With GGA-PBEsol, we obtain for the (100) surface of Pd4Au3Al in I4/mmm (10.2 Å film) a density of states within about 0.2 eV of the Fermi level of 0.343 states/eV per atom.
With SevenNet-0 (machine-learned potential), we obtain for the point defect Tl_i[0] in ThTl2F6 in P-62m (27-atom cell, from the pure elements) (remark: doubtful: the cell, or its vacuum, may be too small for this result) a formation energy of 1.34 eV.
Calculations on the point defect Pd_Cd in zinc-blende cadmium monosulfide (1 in 16) with r2SCAN+rVV10 yield a substitution energy of 2.66 eV.
Measurements on undoped TiS2 (1T, P-3m1) find a band gap of 0.17 eV. With HSE06+D3(BJ), we obtain for the point defect Sn_Ti in 1T-titanium disulphide in P-3m1 (1 in 9) a theoretical widest gap near the Fermi level of 0.517 eV and a theoretical gap between filled and empty levels of 0.517 eV.
With r²SCAN, we obtain for the FeCo8Ni3 (10-10) surface in P-31m (11.1 Å film) a work function of 4.48 eV.
Calculations on the point defect Au_Sn in PbSn2Se2Te in P21 (1 in 8) with r²SCAN yield a lattice constant a of 6.429 Å, a lattice constant b of 6.404 Å, a lattice constant c of 9.852 Å, a mean distance from the doped site to its 6 nearest neighbours of 3.118 Å and a change in volume per atom of -1.360 %.
Experiment gives CdBr2 (R-3m) an optical gap of 4.96 eV (lowest exciton absorption band). Calculations on CdBr2 in P63mc with rVV10 yield a theoretical band gap of 2.36 eV.
With GGA-PBEsol, we obtain for the Sr5Si4 (010) surface in C2/m (7.2 Å film) a density of states within about 0.2 eV of the Fermi level of 0.646 states/eV per atom.
With HSE, we obtain for the Ti2TaAl3 (010) surface in Cmmm (17.8 Å film) a density of states within about 0.2 eV of the Fermi level of 0.463 states/eV per atom.
With HSE, we obtain for the point defect Cd_Mg in MgIn2Po4 in I-4 (1 in 5) a theoretical widest gap near the Fermi level of 0.917 eV and a theoretical gap between filled and empty levels of 0.917 eV.
With GGA-PBEsol, we obtain for Ta2W4Mo in Cm a lowest optical phonon at the zone centre (negative if imaginary) of 94.79 cm⁻¹.
With GGA-PBEsol, we obtain for Cd substituting for Ti in karrooite (MgTi2O5) in Cmcm (1 in 12) a net spin moment of the cell of 2 μB and a largest spin moment on one atom of 0.349 μB.
With r²SCAN, we obtain for the SrAs (100) surface in Immm (9.1 Å film) an electron affinity of 2.49 eV.
Calculations on the Zr3Ir (100) surface in I-42m (13.3 Å film) with r²SCAN yield a work function of 3.36 eV.
Calculations on LiNbCoAl in F-43m with HSE yield a bulk modulus of 162 GPa.
Calculations on the point defect Sc_Sn[0] in Sc3SnN2 in P63/mmc (36-atom cell) with r²SCAN yield a mean outward shift of the defect site's first shell of neighbours of 0.026 Å and a largest shift of a host atom of 0.086 Å.